Calculated properties

r2SCAN predicts that ordered V2In0.5Al0.5C (space group P-6m2) has a G of 126 GPa and a Young's modulus (Y) of 304 GPa.

r2SCAN+rVV10 gives the Sc3Pd4Ge4 (121) surface (space group Immm) a vacuum work function of 4.37 eV.

DD-r2SCANH with spin-orbit coupling gives BaSn3O4 (space group P-62c) a computed Eg of 3.12 eV.

r2SCAN+rVV10 predicts that NdBr2Cl (space group Pm) (remark: 4f levels left out) has a computed Eg of 3.99 eV.

r2SCAN+rVV10 predicts that Hf3ZnN (space group Pm-3m) has a G of 75 GPa and a Young's modulus (Y) of 196 GPa.

DD-RSH-CAM with spin-orbit coupling predicts that Li2PbMgO4 (space group I-4m2) has a computed Eg of 3.47 eV.

r2SCAN gives Hf2Pd3P3 (space group Pnma) a maximum zone-center phonon frequency without the nonanalytic correction of 423 1/cm, a lowest optical phonon frequency of 32 1/cm and an RMS phonon frequency of 207.6 1/cm.

Boltzmann equation in r2SCAN, with N's mass set to 56 predicts that Hf2InN (space group P63/mmc) (temperature: 300, grain: 20, mass of: N, mass: 56.0) (remark: without scattering by electrons; metallic, and in good metals electrons carry most of the heat; the lattice part leaves out scattering by electrons, so may be too high) has a b-axis lattice thermal conductivity at 300 K (BTE, r2SCAN) with the atomic mass of one element changed of 16.21 W m⁻¹ K⁻¹, a phonon thermal conductivity in the c direction at 300 K from the BTE with r2SCAN force constants and one element assigned a different mass of 8.68 W m⁻¹ K⁻¹ and a κl,avg (T = 300 K, grain size 20 nm, BTE/r2SCAN, mass of one species altered) of 5.25 W m⁻¹ K⁻¹.

r2SCAN predicts that InAlSeS2 (space group Cmc21) has a magnetic moment of 0.00 μB per atom.

r2SCAN with the gap of HSE06, with independent particles gives alumotantite (AlTaO4) a largest principal refractive index at 633 nm of 2.14.

HSE06 predicts that La2InN (space group Cmcm) has a volume per atom of 24.3 Å³ per atom.

r2SCAN+rVV10 gives Pr2MoB2O9 (space group P-1) a ΔEf of -3.00 eV atom⁻¹.

HSE06 gives MgScAlO4 (space group Imma) a volume per atom of 10.7 Å³ per atom.

Slack's formula on r2SCAN's elastic constants predicts that Sr3Sn2O7 (space group Cmc21) has a Slack-model lattice thermal conductivity κL at 300 K of 4.8 W m⁻¹ K⁻¹.

Boltzmann equation in PET-MAD, on a structure that the potential relaxed and DFT didn't, with Sc's mass set to 114.8 predicts that ScInTe3 (space group R3m) (temperature: 300, mass of: Sc, mass: 114.8) has an average lattice thermal conductivity at 300 K from the Boltzmann transport equation (machine-learned potential, mass of one element changed) of 3.45 W m⁻¹ K⁻¹, a phonon thermal conductivity κph in the best heat-conducting direction at 300 K with the mass of one atomic species altered (Boltzmann transport, machine learning interatomic potential) of 4.64 W m⁻¹ K⁻¹, a lattice thermal conductivity along the least conductive direction at 300 K (BTE, machine-learned potential, atomic mass of one element changed) of 1.08 W m⁻¹ K⁻¹, a lattice thermal conductivity anisotropy ratio κ_max/κ_min at 300 K (BTE, machine-learned potential, one element's mass changed) of 4.30, an average isotopically pure lattice thermal conductivity at 300 K (BTE, machine-learning potential, atomic mass of one element changed) of 3.48 W m⁻¹ K⁻¹ and an average phonon linewidth-to-frequency ratio at 300 K from the Boltzmann transport equation using a machine-learned potential with the mass of one element altered of 1.39 %.

LDA gives the ScSe5 (010) surface (space group Cmcm) a surface energy of 0.09 J m-2.

r2SCAN+rVV10 gives CdSn2Sb2 (space group R-3m) a photon-energy span of the hyperbolic band of 0.00 eV, a C* of 1, a CIE L* of 90, a CIE a* of 0.00, a b* component in CIE L*a*b* color space of -1 and a minimum principal-axis plasma energy ħω_p,min of 5.50 eV.

HSE06 gives Rb2KCrCl6 (space group Fm-3m) a computed minimum vertical gap between the valence and conduction bands of 4.22 eV, a D_calc of 2.62 g/cm^3 and an energy relative to competing phases of 19 meV atom⁻¹.

r2SCAN gives ilmenite-type ZnSnO3 (space group R-3) a clamped-ion dielectric permittivity ε(∞) of 4.25, a lowest optical phonon frequency ω_opt(Γ) of 118 1/cm, an ω_max(Γ) with LO–TO splitting of 649 1/cm and an average polar-mode frequency ⟨ω⟩ of 228 1/cm.

r2SCAN predicts that ordered ThGe0.5Si0.5 (space group Pmc21) has a volume per atom of 25.1 Å³ per atom.

r2SCAN gives ZrS (space group P4/nmm) a Fermi velocity (RMS average) of 6.12 10⁵ m/s, an ωp (E ∥ a) of 6.95 eV, an unscreened plasma frequency along b of 6.95 eV and a plasma frequency along the c axis of 2.68 eV.

HSE06+D3 gives valentinite (Sb2O3) a computed Eg of 2.72 eV. Experiment gives Sb2O3 (Pccn) a band gap of 3.32 eV (powder, UV-Vis diffuse reflectance).

AMSET without the carriers' screening of phonons (r2SCAN's bands fitted to HSE06's, with spin-orbit coupling) predicts that ordered GaSb0.5P0.5 (space group I-42d) has a thermoelectric power from AMSET for 10¹⁹ electrons/cm³ at 600 K of -390 uV/K and a polar optical phonon scattering rate of electrons in the pure crystal at 600 K of 17.3 per ps.

r2SCAN, from the Fermi surface predicts that AcPd2Sn2 (space group Fddd) has a direction-averaged plasma frequency of 3.64 eV.

r2SCAN predicts that the (001) surface of Zr2Ni3P3 (space group Pnma) (no spin) has a vacuum work function of 4.37 eV.

Boltzmann equation in r2SCAN gives ordered Ga0.5Al0.5Sb (space group R3m) a relative coherence contribution to the lattice thermal conductivity at 300 K (BTE, r2SCAN) of 0.12 %, a κL,max/κL,min (r2SCAN, 300 K) of 1.09, a κ_lat along the lowest-conductivity axis (T = 300 K, r²SCAN) of 38.54 W m⁻¹ K⁻¹, a mean fractional phonon linewidth ⟨Γ/ω⟩ at T = 300 K from r²SCAN of 0.4 % and a r2SCAN BTE lattice thermal conductivity at 300 K, averaged over x, y and z of 40.84 W m⁻¹ K⁻¹.

r2SCAN gives LaMgAl3 (space group I-4m2) a clean-limit London penetration depth (r2SCAN, with any spin-orbit correction) of 73 nm, a ξ0 (clean limit, r2SCAN + any SOC correction) of 1643 nm, a λep⟨(ħω)²⟩ in r²SCAN, including any correction for spin–orbit coupling of 208 meV² and a r2SCAN logarithmically averaged phonon energy ħω_log, with the spin-orbit coupling correction if any of 17.0 meV.

r2SCAN gives SbO2(OH) (space group Fdd2) a compression modulus of 100 GPa.

r2SCAN gives AgMg2GaSe4 (space group I-42m) a compression modulus of 53 GPa.

HSE06 gives Ag2CdSnTe4 (space group I-42m) a magnetic moment of 0.00 μB per atom.

perturbation theory (r2SCAN) predicts that LiBiPd2O4 (space group P4/nmm) has an ε∞ (AMSET input) of 8.4.

r2SCAN+rVV10 gives ordered Hg0.5Zn0.5S (space group P-4m2) a highest principal lattice thermal conductivity (LTC) at 300 K from an r2SCAN phonon BTE calculation of 2.76 W m⁻¹ K⁻¹.